Compound & Symmetry & System & Theory & Remark & Atomic volume [Å3/atom] & measured \\
\hline
Fe2V4O13 & Fmmm & - & PBE+U & - & 12 & Fe2V4O13 (P21/c): volume 14.66 Å³/atom (diffraction) \\
hexagonal PtVSi & P6$_{3}$/mmc & -0.75% biaxial strain parallel to (0001) & GGA-PBEsol & - & 13 & - \\
hexagonal Sm$_{2}$NiAsP & P6$_{3}$/mmc & - & GGA-PBE & - & 21 & - \\
trigonal TaVN$_{2}$ & P3m1 & - & GGA-PBE & - & 12 & - \\
Ti3VO6 & Pm & +1% uniaxial strain along [010] & GGA-PBEsol & - & 10 & - \\
hexagonal In$_{2}$SbI & P$\bar{6}$m2 & - & LDA & - & 35 & - \\
BaSrHfSnO6 & F-43m & - & PET-OMat-S (machine-learned potential) & - & 14 & - \\
orthorhombic Ta$_{2}$Nb$_{3}$C$_{2}$N$_{3}$ & Amm2 & - & LDA & - & 11 & - \\
monoclinic Ti$_{3}$GeO$_{8}$ & Cm & - & SevenNet-0 (machine-learned potential) & - & 12 & - \\
AgAl & Pmmn & +2.4% biaxial strain in the (010) plane & GGA-PBE & - & 17 & unstrained AgAl (R-3m): volume 17.18 Å³/atom (diffraction) \\
Zr2WHfSi4 & Pm & - & LDA & - & 16 & - \\
half-Heusler MnAuSb & - & - & GGA-PBE & not the ground state & 22 & volume 21.58 Å³/atom (diffraction) \\